First-principles data

[vdW-DF2] NiAs-type barium monoxide: calculated lowest direct band-gap energy E_dir = 2.569 eV; vs experiment: BaO (NaCl type, Fm-3m): smallest direct gap 3.98 eV (single crystal, 2 K, direct gap at X point)
[HSE06+D3] SnCl3Br (Pmn21), at 4.5 GPa: calculated lowest direct band-gap energy E_dir = 3.962 eV
[HSE06] alpha-rhombohedral boron, at a pressure of 10 GPa: calculated lowest direct band-gap energy E_dir = 2.298 eV; vs experiment: B (amorphous): smallest direct gap 2.08 eV (298 K, onset of direct absorption, tentative assignment, 0.37 um film, optical absorption)
[HSE06] GeSi₃ (P6̄m2): calculated lowest direct band-gap energy E_dir = 1.401 eV
[revTPSS] CaTlSbBr2Cl4 (C2), -1.5% uniaxial strain along [001]: calculated lowest direct band-gap energy E_dir = 3.240 eV
[PBEsol] MgHgTe₂ (I4̄2d), at a pressure of 2 GPa: calculated lowest direct band-gap energy E_dir = 0.937 eV
[PBEsol0] Si2SSe3 (C2), on the lattice of Ge2SSe3: calculated lowest direct band-gap energy E_dir = 4.056 eV
[optB88-vdW] germanium monosulfide (GeS) (Pmn2₁): calculated lowest direct band-gap energy E_dir = 0.997 eV; vs experiment: GeS (Pnma): smallest direct gap 1.6 eV (single crystal, room-temperature absorption)
[HSE06] Cs₂AgYCl₆ (Fm3̄m): calculated lowest direct band-gap energy E_dir = 5.809 eV
[HSE06+D3(BJ)] AuNO₂F₆ (P2/m), at a pressure of 0.5 GPa: calculated lowest direct band-gap energy E_dir = 4.386 eV
[r2SCAN] Sr₄ZnCdBi₄ (Cm), +3.6% (001) biaxial strain: calculated lowest direct band-gap energy E_dir = 0.332 eV
[HSEsol] MgGePAs (I2₁2₁2₁), constrained to the MgSnPAs lattice: calculated lowest direct band-gap energy E_dir = 1.240 eV